According to DFT-HSE06, ZnSr2O3 [Immm] has a theoretical E_g (direct) of 2.490 eV.

According to evGW@r2SCAN, InNaCs2H6 [Fm-3m] (pressurized to 4.5 GPa) has a theoretical E_g (direct) of 4.439 eV.

According to DFT-r2SCAN, anhydrite (CaSO4) [Cmcm] (+1.6% uniaxial strain along [100]) has a theoretical E_g (direct) of 7.359 eV.

At the r2SCAN50 level, In2SrI4 [C2/m] shows a theoretical E_g (direct) of 5.041 eV.

According to r2SCAN+D3(BJ), Sc2SiGeSe6 [R3] has a theoretical E_g (direct) of 1.549 eV.

According to DFT-HSE06, B7NP6 [I-4m2] has a theoretical E_g (direct) of 1.280 eV.

According to DFT-HSE06, NbBiPb2O6 [C2/m] (in the Ba2BiNbO6 lattice) has a theoretical E_g (direct) of 2.877 eV.

At the DD-r2SCANH level, NaClF2 [P6_3/mmc] shows a theoretical E_g (direct) of 7.408 eV.

At the HISS level, Mo2YLaN6 [Amm2] (-1.5% (010) biaxial strain) shows a theoretical E_g (direct) of 2.189 eV.

According to AM05, tetragonal NbYO4 [I4_1/a] (+1.6% (001) biaxial strain) has a theoretical E_g (direct) of 3.850 eV. Experimentally, NbYO4 (C2/c) has an optical gap of 4.4 eV (at an unstated temperature, from Tauc plots of transmittance, on a single crystal).

According to DFT-HSE06, Cd5S2SeTe2 [R3m] has a theoretical E_g (direct) of 0.848 eV.

According to DFT-HSE06, AlB2P2As [I-4m2] (-1% biaxial strain in the (001) plane) has a theoretical E_g (direct) of 1.510 eV.